Formula & Symmetry & Case & Method & Remark & Result & observed \\
\hline
IrRhZnGa & F-43m & - & optB86b-vdW & - & frequency of the lowest Γ-point optical mode (negative values denote imaginary frequencies) 158.6 cm⁻¹ & - \\
Sr2Ag4AlPbGe2 & C2 & - & HSE06 & - & V/N 23.2 Å³/atom & - \\
Fe2AlSi & Fm-3m & - & MACE-MPA-0 (machine-learned potential) & - & ω_max(Γ) of the simulation cell 375.8 cm⁻¹ & - \\
ScIn2AlN4 & Cmmm & - & PBEsol & - & frequency of the lowest Γ-point optical mode (negative values denote imaginary frequencies) 104.6 cm⁻¹ & - \\
Li2CdSnBr6 & R3 & -0.75% biaxial strain in the (10-10) plane & PBEsol & without LO-TO splitting & ω_max(Γ) 246 cm⁻¹ & - \\
Mg3Zn3S2Te4 & P3m1 & - & HSE06 & - & formation energy per atom -0.90 eV/atom & - \\
eta-AuSn4 & Ccce & -1.5% uniaxial strain along [100] & r2SCAN & - & lattice parameter a 6.392 Å; cell length b 12.12 Å; cell length c 6.549 Å; crystallographic density Dx 8.794 g/cm3; mean nearest-neighbour distance 2.880 Å; shortest Au nearest-neighbour distance 2.880 Å & AuSn4 (Ccce): a = 6.516 Å (298 K, Bond X-ray diffractometry, on the paper's own axes); unstrained AuSn4 (η, PtSn4 type, Aea2): density = 9.2 g/cm³ \\
Li3BiTe4 & Cmmm & - & PBEsol & - & density of states N(E) averaged over approximately EF ± 0.2 eV 0.188 states/eV per atom & - \\
Ti3Co2Ni3 & P-62m & - & SG4 & - & density of states N(E) averaged over approximately EF ± 0.2 eV 0.868 states/eV per atom & - \\
Ru2AgGa4 & I4/mmm & - & r2SCAN & - & formation energy per atom -0.14 eV/atom & - \\
Mg2WCu3 & P4/mmm & - & PBEsol & - & ρλ along the c-axis 11.41 10⁻¹⁶ Ω m² & - \\
Rb5ClI4 & Immm & - & r2SCAN & - & orientationally averaged effective hole mass (harmonic average) 1.472 m0 & - \\